Calculated properties

compound	symmetry	case	functional	bulk modulus B$_0$ [GPa]	lab value
monoclinic Fe$_5$Ni$_2$	C2/m, no. 12	-	DFT-PBEsol	204	-
MnPt4	Cmmm	-	DFT-r2SCAN	236	-
orthorhombic CaMgPd	Pnma, no. 62	-	DFT-r2SCAN	55	-
CoTe2O5	Pnma	-	r2SCAN+U	52	-
cubic HfMnNi$_4$	F$\bar{4}$3m, no. 216	-	DFT-r2SCAN	188	-
hexagonal LiMoO$_4$Rb	P6$_3$, no. 173	-	DFT-r2SCAN	27	-
orthorhombic NbO$_4$V	Pbcn, no. 60	-	DFT-r2SCAN	230	-
orthorhombic Na$_2$O$_7$Si$_2$Zn$_2$	Ama2, no. 40	-	DFT-r2SCAN	71	-
Hg2CdTe2S	Cmc21	-	r2SCAN+rVV10	48	-
L12 FeNi$_3$	-	-	DFT-r2SCAN	210	-
YI3	R-3	-	r2SCAN+rVV10	12	-
orthorhombic GeRa	Cmcm, no. 63	-	DFT-r2SCAN	28	-
NaGeSbO5	C2/c	-	r2SCAN+rVV10	107	-
FeO$_4$P-II	-	-	r2SCAN+U	111	bulk modulus = 104 GPa (high-pressure neutron powder diffraction)
orthorhombic Cs$_2$Se$_3$	Cmc2$_1$, no. 36	-	r2SCAN+rVV10	15	-
monoclinic B$_2$Co$_3$Zn	C2/m, no. 12	-	DFT-r2SCAN	214	-
monoclinic B$_3$O$_6$Sb	C2, no. 5	-	DFT-r2SCAN	59	-
tetragonal AcO$_4$Ta	I4$_1$/a, no. 88	-	DFT-r2SCAN	111	-
Ni3Ga	Pm-3m	-	DFT-r2SCAN	203	-
cubic NbRhSb	F$\bar{4}$3m, no. 216	-	DFT-r2SCAN	164	-
rhombohedral P$_2$Se$_6$Sn	R3, no. 146	-	DFT-r2SCAN	15	-
tetragonal CdLiRbTe$_2$	I$\bar{4}$m2, no. 119	-	r2SCAN+rVV10	22	-
Cr23C6-type B$_6$Ni$_{23}$	-	-	DFT-r2SCAN	239	-
tetragonal Ba$_3$O$_7$Ru$_2$	I4/mmm, no. 139	-	DFT-r2SCAN	135	-
orthorhombic Ga$_7$Ni$_2$Y$_3$	Cmmm, no. 65	-	DFT-r2SCAN	94	-
orthorhombic SiSr$_4$Zn$_3$	Pmm2, no. 25	-	DFT-r2SCAN	29	-
PbPr2Si2S8	Cc	-	DFT-r2SCAN	44	-
MgBe2Te3	Cc	-	DFT-r2SCAN	50	-
tetragonal CoNi$_5$	P4/mmm, no. 123	-	DFT-r2SCAN	223	-
tetragonal CaN$_2$Pb	P$\bar{4}$m2, no. 115	no spin	DFT-r2SCAN	93	-
BaRh2Ge2	I4/mmm	-	DFT-r2SCAN	71	-
Ti3Nb2Ge3	P63/mcm	-	DFT-r2SCAN	149	-